Task: estimate the r2SCAN result for thallium lithium zinc oxide (TlLiZn3O4) (Cm, no. 8).
Answer: density 7.017 g/cm³, mean distance to the nearest neighbour 2.025 Å, lattice constant a 11.09 Å, lattice constant b 3.428 Å, lattice constant c 8.021 Å and β of the conventional cell 133.0 °

Task: estimate the r2SCAN result for intermetallic MgZr2Al (P4/mmm, no. 123).
Answer: resistivity times mean free path, ρλ (in the basal plane) 10.20 10⁻¹⁶ Ω m² and resistivity times mean free path, ρλ (along c) 18.64 10⁻¹⁶ Ω m²

Task: estimate the LDA result for YScS2 (P4/mmm).
Answer: density of states within about 0.4 eV of the Fermi level 0.480 states/eV per atom and energy of mixing from YS and ScS in the Fm-3m structure 46.23 meV/atom

Q: What does r2SCAN give for MgHg4Se4Te (I-4m2, no. 119) (+3.6% biaxial strain in the (001) plane)?
A: The lowest optical phonon at the zone centre (negative if imaginary) is 15.00 cm⁻¹.

Task: estimate the rVV10 result for strontium monotelluride (Pm-3m, no. 221) (on the lattice of BaTe) (remark: without LO-TO splitting).
Answer: top optical phonon 37 cm-1

Q: What does r²SCAN+rVV10 give for WSSe (P-3m1, no. 164)?
A: The calculated band gap is 0.99 eV.
As measured, WSSe (P3m1) has an optical gap of 1.9 eV (film, 1 layer, 0 K, photoluminescence).

Task: estimate the r²SCAN+D4 result for indium gallium arsenide (InGa3As4) (Pmm2, no. 25) (-1% biaxial strain in the (010) plane).
Answer: calculated smallest direct gap 0.688 eV
Experimentally, In0.25Ga0.75As (alloy, F-43m) has a band gap of 1.18 eV (film, strained on GaAs, optical measurement).

Q: What does TPSS give for indium aluminum molybdenum oxide (InAlMo2O8) (P-3m1, no. 164) (+0.5% biaxial strain in the (0001) plane)?
A: The energy relative to the unstrained cell is 0.287 meV/atom and the mean in-plane stress, positive in tension is 0.794 GPa.